First-principles data

PBEsol gives the (1 0 0) face of ZnSiO3 (zinc metasilicate) in #12 (17.6 Å film) an electron affinity of 4.84 eV.
PBE0@PBE gives the (010) surface of Al2GaP2As in Imm2 (3.9 Å film) an electron affinity of 3.09 eV.
PBE+D3(BJ) gives the (1 0 0) face of ordered In0.5Al0.5N in #33 (5.8 Å film) an electron affinity of 3.95 eV.
B3LYP gives the (0 0 1) face of α-cristobalite-like carbon dioxide in #92 (16.9 Å film) an electron affinity of 2.76 eV.
Experiment gives GeS (Pnma) an electron affinity of 4.11 eV (photoemission ionisation energy minus band gap). PBE predicts that a sheet of orthorhombic GeS in Pnma (3 layers) has an electron affinity of 3.48 eV.
LDA predicts that the (0 0 1) face of Al2Ga2GeO8 in #12 (7.6 Å film) has an electron affinity of 5.83 eV.
PBE+D3(BJ) predicts that a freestanding sheet of ZrNCl (zirconium chloronitride) in #166 (1 layer) has an electron affinity of 4.75 eV.
PBE+D3(BJ) predicts that a freestanding sheet of ordered W0.5Mo0.5S1.5Se0.5 in #8 (1 layer) (remark: doubtful) has an electron affinity of 4.08 eV.
r2SCAN predicts that the (11-20) face of MgSnN2 (magnesium tin nitride) in #160 (10.1 Å film) has an electron affinity of 4.60 eV.
Experimentally, SiO2 (amorphous) has an electron affinity of 0.9 eV (300 K, approximate). HSE06@PBE predicts that the (0 0 1) face of alpha-cristobalite silicon(IV) oxide in #92 (8.7 Å film) has an electron affinity of 4.02 eV.
HSE06@PBE gives the (0 1 0) face of monoclinic caustic soda (8.4 Å film) an electron affinity of 1.38 eV.
PBEsol predicts that the (1 0 0) face of ZnHgMgTe3 in #44 (8.9 Å film) has an electron affinity of 3.94 eV.
r2SCAN gives a freestanding sheet of ordered WSe1.5Te0.5 (remark: doubtful) an electron affinity of 3.44 eV.
rev-vdW-DF2 gives a freestanding sheet of rucklidgeite (Bi2PbTe4) (2 layers) an electron affinity of 4.63 eV.
In experiments on ZnS (zincblende, F-43m), the electron affinity is 3.9 eV. PBEsol gives the (11-20) face of 4H-zinc(II) sulfide (3.8 Å film) an electron affinity of 3.17 eV.
PBE gives the (0 1 0) face of ordered Ga1.5Al0.5AsBi in #8 (8.6 Å film) an electron affinity of 3.80 eV.
When ZrO2 (phase not stated) is measured, the electron affinity is 2.4 eV. PBEsol predicts that the (100) surface of ZrO2 in C2/m (6.3 Å film) has an electron affinity of 3.16 eV.
optB88-vdW predicts that a freestanding sheet of ordered W0.5Mo0.5Se2 in #51 (2 layers) has an electron affinity of 4.18 eV.
PBEsol predicts that the (0 1 0) face of PdSr2O3 in #71 (4.0 Å film) has an electron affinity of 2.77 eV.
PBE gives the (11-20) surface of Ga2NAs in P3m1 (3.6 Å film) an electron affinity of 3.26 eV.
PBEsol+D3 predicts that the (1 0 0) face of ordered GaP0.4As0.6 in #44 (7.9 Å film) (remark: doubtful: the k-points may have missed a band edge, or a crossing of bands) has an electron affinity of 4.05 eV.
PBE+D3(BJ) predicts that a sheet of GaTe in R3m (4 layers) (remark: doubtful) has an electron affinity of 4.20 eV.
PBE gives the (0 1 0) face of Pb3Se2Te in #11 (4.4 Å film) an electron affinity of 3.19 eV.
PBE predicts that the (010) surface of Sb4SeTe5 in C2/m (8.5 Å film) has an electron affinity of 3.91 eV.
PBEsol+D3(BJ) gives the (1 1 0) face of diamond cubic elemental tin (4.7 Å film, hydrogen-capped) an electron affinity of 3.52 eV.
HSE06 gives the (0 1 0) face of orthorhombic caesium lead bromide (6.8 Å film) an electron affinity of 2.07 eV.
LDA predicts that a freestanding sheet of ordered Sn0.5Ge0.5Se in #11 (2 layers) has an electron affinity of 4.19 eV.
optB88-vdW gives a freestanding sheet of ordered AlSe0.5S0.5 in #186 (2 layers) (remark: doubtful) an electron affinity of 4.46 eV.
PBEsol+D3 predicts that the point defect Se(Te) (site 1 of 3) in a sheet of BiSb3S3Te3 (1 in 6) (remark: doubtful) has an electron affinity of 4.31 eV.
When the (10-10) surface of GaN (P63mc) is measured, the electron affinity is 4.06 eV ((10-10) face, scanning tunnelling spectroscopy in vacuum). PBE+D4 predicts that the (10-10) surface of wurtzite GaN in P63mc (8.4 Å film) has an electron affinity of 4.17 eV.
PBE0@PBE gives the (0 0 1) face of ordered Hf0.5Zr0.5O2 in #4 (10.4 Å film) an electron affinity of 0.96 eV.
PBE0@PBE predicts that the (1 0 0) face of PtK2H4 in #139 (11.4 Å film) has an electron affinity of 1.76 eV.